Computed values

- ScHfTe2 [P63/mmc]: r2SCAN total magnetic moment per atom 0.00 μB/atom
- barium manganese oxide Ba₄Mn₃O₁₀ [Cmce]: r2SCAN total magnetic moment per atom 0.00 μB/atom
- lithium strontium antimonide Li₄Sr₃Sb₄ [Immm]: r2SCAN shear modulus of elasticity 28 GPa, modulus of elasticity in tension 67 GPa
- gadolinium tungsten boride GdWB₃ [P2₁/m]: PBE shear modulus of elasticity 154.1 GPa, modulus of elasticity in tension 370 GPa
- Sc₃Rb₅Sb₂Se₁₀ [C2/m]: HSE06 computed electronic band gap 2.05 eV
- VTa₄As₃P₂ [P6₃/mmc]: r2SCAN total magnetic moment per atom 0.00 μB/atom
- iridium indium iodide IrIn₄I [P4/nbm]: r2SCAN computed electronic band gap 0.00 eV
- cesium sodium bromide Cs₄NaBr₃ [Im-3m]: r²SCAN+rVV10 volume 43.0 Å³/atom
- potassium cadmium arsenide KCd₄As₃ [R-3m]: PBE volume 27.4 Å³/atom [experiment: volume 25.91 Å³/atom (200 K, diffraction)]
- CsAu2Sb [P6222]: HSE06 volume 46.5 Å³/atom
- sodium lithium nitride NaLiN [I4/mmm]: r²SCAN+rVV10 density 1.46 g/cm3, decomposition energy (negative if stable) 284 meV/atom, cohesive energy (E_coh) 2.52 eV atom⁻¹, Fermi-level density of states 0.23 per eV per atom
- sodium strontium gadolinium telluride NaSr₂GdTe₄ [I4/mmm]: HSE06 density 5.09 g/cm3